Calculated properties

L21 TaCo₂Al, -0.75% isotropic strain within the (001) plane
functional: DFT-HSE06
V/N: 13.0 Å^3/atom

tetragonal AgCu₂AlS₄ (space group I4̄2m)
functional: PBEsol+D3(BJ)
V/N: 18.2 Å^3/atom

trigonal VWP₂ (space group P3̄m1)
functional: PET-OMat-S (machine-learned potential)
V/N: 13.9 Å^3/atom

rhombohedral KNbO3 (space group R3m), -2% biaxial strain in the (0001) plane
functional: DFT-r2SCAN
V/N: 12.6 Å^3/atom
experimental value: unstrained KNbO3 (P4mm): volume = 12.98 Å³/atom (diffraction)

TaVW2 (space group Imm2)
functional: optB86b-vdW
V/N: 15.7 Å^3/atom

monoclinic CuAgHgSnSe₂Te₂ (space group C2), -0.8% isotropic strain within the (010) plane
functional: DFT-HSE06
V/N: 29.2 Å^3/atom

monoclinic Mg₄Pd₆SbAs (space group C2/m)
functional: DFT-HSE06
V/N: 16.1 Å^3/atom

cubic LaAg₂In (space group Fm3̄m)
functional: DFT-HSE06
V/N: 23.6 Å^3/atom
experimental value: volume = 22.90 Å³/atom (diffraction)

rhombohedral CaPbSe₂ (space group R3̄m)
functional: DFT-HSE06
V/N: 28.0 Å^3/atom

SrMgCuGa (space group R3m)
functional: rVV10
V/N: 24.8 Å^3/atom

Sn3C (space group P63mc)
functional: HISS
V/N: 23.8 Å^3/atom

rhombohedral Cs₂Rb₂BeAsP (space group R3m)
functional: WC
V/N: 38.4 Å^3/atom

Pb2SeS3 (space group Fmm2)
functional: PET-MAD-S 1.6 (machine-learned potential)
V/N: 24.8 Å^3/atom

cubic MgYAuGa (space group F4̄3m), -1% [110] uniaxial strain
functional: DFT (LDA)
V/N: 19.1 Å^3/atom

trigonal V₂O (space group P3̄m1)
functional: revTPSS
V/N: 10.4 Å^3/atom

CrC (space group Fm-3m), +1.6% biaxial strain in the (110) plane
functional: DFT-HSE06
V/N: 8.9 Å^3/atom